According to SCAN, monoclinic ordered Sr0.25Ca0.75Se2 in P2, no. 3 has a calculated E_gap of 0.8 eV. At the DFT-HSE06 level, trigonal ScLaPt2Al2 in P-3m1, no. 164 (at a pressure of 12 GPa) (remark: without LO-TO splitting) shows a highest phonon wavenumber at q = 0 (without LO–TO splitting) of 368 cm-1. At the PET-OMat-S (machine-learned potential) level, monoclinic Pb6Se4S in C2, no. 5 shows a transverse sound velocity v_t of the polycrystalline aggregate of 1.352 km/s and a Debye temperature Θ_D from the average sound velocity of 143.8 K. According to DFT-PBEsol, triclinic In2LuAlSe2S4 in P1, no. 1 has a mean electronic dielectric constant ε_∞ of 9.063 and an isotropically averaged refractive index n(λ → ∞) of 3.010. At the DFT-HSE06 level, ilmenite NiTiO3 in R-3, no. 148 (uniaxial strain ε = +4.5% along [1-100]) (remark: not the ground state) shows a net spin moment of 0.4 μB/atom. Experiment gives unstrained NiTiO3 (R-3) a saturation moment per atom of 0.446 μB (in a saturating field, 1.5 K, pulsed-field magnetisation). At the DFT-r2SCAN level, orthorhombic TiMoN in Pmn2_1, no. 31 shows a unit cell dimension a of 2.948 Å, a b-axis length of 5.192 Å, a length of lattice vector c of 4.703 Å, a D_calc of 7.282 g/cm3 and an avg. NN distance r_NN of 2.062 Å. At the PET-OMAD-S (machine-learned potential) level, MoSi2-type FeAl2 shows an atomic volume of 12 Å3/atom. At the r2SCAN+SOC level, tetragonal MgLaY in I4mm, no. 107 (sheared by +3.38% between the [110] and [001] axes) shows a DOS near E_F (about ±0.4 eV) of 1.149 states/eV per atom, an elastic strain energy of 3.799 meV atom⁻¹ and a shearing stress of 1.162 GPa. According to RPA@r2SCAN, GeAlSbSe in P3m1 has an E_form of -0.4 eV atom⁻¹. According to r2SCAN+rVV10, orthorhombic BaSr2FeO5 in Immm, no. 71 (remark: doubtful: it includes the strain energy of another functional's geometry) has an E_form of -2.6 eV atom⁻¹. According to DFT-HSE06, tetragonal MgAg2GeSe4 in I-4, no. 82 has a calculated E_gap of 1.6 eV. At the AM05 level, cubic LiZrPtIn in F-43m, no. 216 shows an atomic volume of 17 Å3/atom.